First-principles data

PBEsol gives BaTe2 (I4/mcm) (+2% biaxial strain in the (001) plane) a lattice parameter along the a axis of 7.208 Å, a unit-cell edge length c of 8.786 Å, a mass per unit volume of 5.712 g/cc, an avg. NN distance rNN of 3.056 Å, a minimum first-shell distance around Te of 2.806 Å and a maximum first-shell bond length around tellurium of 2.806 Å. In experiments on unstrained BaTe2 (I4/mcm), a = 7.181, c = 8.898 Å (single crystal, single-crystal X-ray diffraction).

PBEsol gives ordered Ga₀.₅Al₀.₅P₀.₈₇₅As₀.₁₂₅ (P3m1, trigonal) a lattice parameter along the a axis of 3.866 Å, a unit-cell edge length c of 25.44 Å, a mass per unit volume of 3.421 g/cc, an avg. NN distance rNN of 2.368 Å, a minimum first-shell distance around P of 2.358 Å and a maximum first-shell bond length around phosphorus of 2.378 Å.

PBEsol predicts that Ti2WNiSi4 (Pm) has a lattice parameter along the a axis of 4.841 Å, a b-axis lattice constant of 3.697 Å, a unit-cell edge length c of 6.179 Å, a mass per unit volume of 6.847 g/cc, an avg. NN distance rNN of 2.377 Å and a β angle of the conventional unit cell of 98.91 deg.

rVV10 predicts that Cr₃O₁₂W (Pm, monoclinic) (+1.5% biaxial strain in the (001) plane) has a lattice parameter along the a axis of 4.176 Å, a b-axis lattice constant of 3.577 Å, a unit-cell edge length c of 13.15 Å, a mass per unit volume of 4.496 g/cc, an avg. NN distance rNN of 1.693 Å and a minimum first-shell distance around W of 1.719 Å.

PBEsol gives Bi2Sb (C2/m) (+1% uniaxial strain along [001]) a lattice parameter along the a axis of 8.005 Å, a b-axis lattice constant of 4.445 Å, a unit-cell edge length c of 11.13 Å, a mass per unit volume of 9.058 g/cc, an avg. NN distance rNN of 3.003 Å and a minimum first-shell distance around Sb of 2.953 Å. In the lab, unstrained Bi2Sb (R-3m) shows a density of 8.886 g/cm³ (287.15 K, specific gravity of Bi-Sb alloy).

PBEsol predicts that Ba₄O₁₂SnZr₃ (P4/mmm, tetragonal) (-1% biaxial strain in the (001) plane) has a lattice parameter along the a axis of 4.131 Å, a unit-cell edge length c of 16.70 Å, a mass per unit volume of 6.603 g/cc, an avg. NN distance rNN of 2.236 Å, a minimum first-shell distance around Ba of 2.907 Å and a maximum first-shell bond length around barium of 2.957 Å.

PBE predicts that Co₃RuSi₈ (Cmmm, orthorhombic) (at 5 GPa) has a lattice parameter along the a axis of 7.552 Å, a b-axis lattice constant of 11.02 Å, a unit-cell edge length c of 3.764 Å, a mass per unit volume of 5.330 g/cc, an avg. NN distance rNN of 2.304 Å and a minimum first-shell distance around Co of 2.265 Å.

r²SCAN gives a 2D sheet of ordered InTe₀.₂₅Se₀.₂₅S₀.₅ a lattice parameter along the a axis of 4.038 Å, a b-axis lattice constant of 6.970 Å, an avg. NN distance rNN of 2.620 Å and a distance between the outermost atomic planes of 5.426 Å.

PBE predicts that FeGa₁₆Mn₉ (R3m, rhombohedral) has a lattice parameter along the a axis of 12.79 Å and a unit-cell edge length c of 7.987 Å.

PBEsol gives ordered Ba₀.₅Ca₀.₅TiO₃ (P4/mmm, tetragonal) (-2% uniaxial strain along [001]) a lattice parameter along the a axis of 5.567 Å, a unit-cell edge length c of 3.825 Å, a mass per unit volume of 5.170 g/cc, an avg. NN distance rNN of 2.102 Å, a minimum first-shell distance around Ti of 1.912 Å and a maximum first-shell bond length around titanium of 1.969 Å.

PBEsol gives Cl₆KLiW (F4̄3m, cubic) a lattice parameter along the a axis of 9.533 Å, a mass per unit volume of 3.393 g/cc and an avg. NN distance rNN of 2.576 Å.

r²SCAN gives ilmenite-type MnO₃Sn (-0.75% biaxial strain in the (0001) plane) a lattice parameter along the a axis of 5.329 Å, a unit-cell edge length c of 14.61 Å, a mass per unit volume of 6.146 g/cc, an avg. NN distance rNN of 2.056 Å, a minimum first-shell distance around Mn of 2.112 Å and a maximum first-shell bond length around manganese of 2.318 Å. In experiments on unstrained MnO3Sn (R-3), a = 5.359, c = 14.505 Å (diffraction).

r2SCAN+rVV10 predicts that ordered Si₃.₅Ge₀.₅C₃ (R3m, rhombohedral) (at 4 GPa) has a lattice parameter along the a axis of 3.031 Å, a unit-cell edge length c of 60.83 Å, a mass per unit volume of 3.512 g/cc, an avg. NN distance rNN of 1.905 Å, a minimum first-shell distance around Ge of 2.464 Å and a maximum first-shell bond length around germanium of 2.464 Å.

PBE predicts that ordered Si₀.₅Ge₀.₂₅Sn₀.₂₅ (P3m1, trigonal) (-1% biaxial strain in the (0001) plane) has a lattice parameter along the a axis of 4.074 Å, a unit-cell edge length c of 6.828 Å, a mass per unit volume of 4.188 g/cc, an avg. NN distance rNN of 2.477 Å, a minimum first-shell distance around Ge of 2.441 Å and a maximum first-shell bond length around germanium of 2.477 Å.

PBE predicts that La₃Si₂ (P4/mbm, tetragonal) (-0.5% biaxial strain in the (110) plane) has a lattice parameter along the a axis of 7.931 Å, a unit-cell edge length c of 4.419 Å, a mass per unit volume of 5.651 g/cc, an avg. NN distance rNN of 2.905 Å, a minimum first-shell distance around Si of 2.439 Å and a maximum first-shell bond length around silicon of 2.463 Å. In experiments on unstrained La3Si2 (P4/mbm), a = 7.87, c = 4.5 Å and the density is 5.633 g/cm³ (X-ray).

PBEsol predicts that ordered KAgSe₀.₅Te₀.₅ (P4mm, tetragonal) (+0.8% uniaxial strain along [001]) has a lattice parameter along the a axis of 4.575 Å, a unit-cell edge length c of 7.831 Å, a mass per unit volume of 5.069 g/cc, an avg. NN distance rNN of 3.001 Å, a minimum first-shell distance around Ag of 2.799 Å and a maximum first-shell bond length around silver of 2.852 Å.

PBE predicts that C₆Hf₃Nb₂Ta (P3̄m1, trigonal) (-1.2% biaxial strain in the (11-20) plane) has a lattice parameter along the a axis of 3.197 Å, a unit-cell edge length c of 15.65 Å, a mass per unit volume of 11.58 g/cc, an avg. NN distance rNN of 2.238 Å, a minimum first-shell distance around C of 2.223 Å and a maximum first-shell bond length around carbon of 2.310 Å.

PBE gives Bi₄Ni₃Tb₃ (I4̄3d, cubic) a lattice parameter along the a axis of 9.716 Å.

PBE gives Be₃La₂P₄ (P6̄m2, hexagonal) (-0.75% biaxial strain in the (0001) plane) a lattice parameter along the a axis of 7.370 Å, a unit-cell edge length c of 4.235 Å, a mass per unit volume of 3.574 g/cc, an avg. NN distance rNN of 2.295 Å, a minimum first-shell distance around Be of 2.035 Å and a maximum first-shell bond length around beryllium of 2.171 Å.

r²SCAN predicts that Hf3ZrN2 (Amm2) (at 20 GPa) has a lattice parameter along the a axis of 3.172 Å, a b-axis lattice constant of 7.301 Å, a unit-cell edge length c of 7.378 Å, a mass per unit volume of 12.72 g/cc, an avg. NN distance rNN of 2.160 Å and a minimum first-shell distance around Zr of 2.191 Å.

PBE gives As₄BIn₃ (Pm, monoclinic) (+4.5% uniaxial strain along [010]) a lattice parameter along the a axis of 6.762 Å, a b-axis lattice constant of 4.283 Å, a unit-cell edge length c of 7.094 Å, a mass per unit volume of 5.294 g/cc, an avg. NN distance rNN of 2.403 Å and a minimum first-shell distance around B of 2.087 Å.

PBEsol gives chalcopyrite CuGaSe₂ (-1% uniaxial strain along [110]) a lattice parameter along the a axis of 5.542 Å, a unit-cell edge length c of 11.14 Å, a mass per unit volume of 5.654 g/cc, an avg. NN distance rNN of 2.389 Å, a minimum first-shell distance around Ga of 2.429 Å and a maximum first-shell bond length around gallium of 2.433 Å. Experimentally, unstrained CuGaSe2 (I-42d) has a = 5.614 Å. Experimentally, unstrained CuGaSe2 (chalcopyrite, I-42d) has a density of 5.56 g/cm³.

PBEsol gives SrTiO3 (P4mm) (at 10 GPa) a lattice parameter along the a axis of 3.833 Å, a unit-cell edge length c of 3.833 Å, a mass per unit volume of 5.409 g/cc, an avg. NN distance rNN of 2.075 Å, a maximum first-shell bond length around strontium of 2.712 Å and a volumetric strain of -4.867 %. Measurements on SrTiO3 (Pm-3m) at ambient pressure find a density of 5.123 g/cm³ (298 K).

PBE predicts that tetragonal KNbO₃ (-0.8% biaxial strain in the (001) plane) has a lattice parameter along the a axis of 3.962 Å, a unit-cell edge length c of 4.292 Å, a mass per unit volume of 4.436 g/cc, an avg. NN distance rNN of 2.089 Å, a minimum first-shell distance around Nb of 1.826 Å and a maximum first-shell bond length around niobium of 1.997 Å. Experimentally, unstrained KNbO3 (distorted perovskite, Amm2) has a density of 4.62 g/cm³. Experimentally, unstrained KNbO3 (tetragonal, P4mm) has a = 3.997, c = 4.064 Å (phase above 224 C).

PBEsol predicts that O₆Sr₂VZr (P4/mmm, tetragonal) has a lattice parameter along the a axis of 4.013 Å, a unit-cell edge length c of 7.917 Å, a mass per unit volume of 5.385 g/cc and an avg. NN distance rNN of 2.107 Å.

PBEsol gives FeMnTe₂ (P3̄m1, trigonal) (-1% biaxial strain in the (0001) plane) a lattice parameter along the a axis of 4.029 Å, a unit-cell edge length c of 5.256 Å, a mass per unit volume of 8.223 g/cc, an avg. NN distance rNN of 2.616 Å, a minimum first-shell distance around Mn of 2.628 Å and a maximum first-shell bond length around manganese of 2.737 Å.

PBE predicts that B2 TaRu (Pm-3m) has a lattice parameter along the a axis of 3.173 Å, a mass per unit volume of 14.66 g/cc and an avg. NN distance rNN of 2.748 Å. As measured, it has a = 3.187 Å (diffraction). As measured, TaRu (L1_0, P4/mmm) has a density of 14.83 g/cm³.

PBE+D3(BJ) gives γ-GaSe (R3m, rhombohedral) a lattice parameter along the a axis of 3.780 Å, a unit-cell edge length c of 23.80 Å, a mass per unit volume of 5.032 g/cc, an avg. NN distance rNN of 2.467 Å and a closest interatomic contact involving gallium of 2.451 Å. In the lab, it shows a = 3.755, c = 23.92 Å (γ). In the lab, GaSe (hexagonal) shows a density of 5.03 g/cm³ (300 K).

PBEsol predicts that MgCo3Ni3Sn6 (Cmm2) has a lattice parameter along the a axis of 5.296 Å, a b-axis lattice constant of 9.160 Å, a unit-cell edge length c of 8.448 Å, a mass per unit volume of 8.829 g/cc, an avg. NN distance rNN of 2.632 Å and a minimum first-shell distance around Ni of 2.592 Å.

PBEsol predicts that Ag₃Au₅ (I4/mmm, tetragonal) (+2% biaxial strain in the (110) plane) has a lattice parameter along the a axis of 5.698 Å, a unit-cell edge length c of 8.362 Å, a mass per unit volume of 16.03 g/cc, an avg. NN distance rNN of 2.849 Å, a minimum first-shell distance around Au of 2.849 Å and a maximum first-shell bond length around gold of 2.939 Å.

PBEsol predicts that RuNbO4 (Cmmm) (+2.4% uniaxial strain along [010]) has a lattice parameter along the a axis of 6.519 Å, a b-axis lattice constant of 6.755 Å, a unit-cell edge length c of 3.059 Å, a mass per unit volume of 6.361 g/cc, an avg. NN distance rNN of 2.000 Å and a minimum first-shell distance around Ru of 1.985 Å.

PBE gives GaLi₃ (Fm3̄m, cubic) a lattice parameter along the a axis of 6.381 Å, a mass per unit volume of 2.315 g/cc and an avg. NN distance rNN of 2.763 Å.